How well do first-principles methods describe GdCr3B4O12 (R32)?

Lattice constant a
- experiment: 9.47 Å (alpha, rhombohedral huntite-type, 300 K, hexagonal setting, powder XRD)
- calculated, PBE+U: 9.604 Å

Highest zone-center phonon (calculated without LO-TO splitting)
- experiment: 1325 cm⁻¹ (powder, IR absorption in KBr)
- calculated, r²SCAN+U: 1331 cm⁻¹

Lattice constant c
- experiment: 7.498 Å (alpha, rhombohedral huntite-type, 300 K, hexagonal setting, powder XRD)
- calculated, PBE+U: 7.647 Å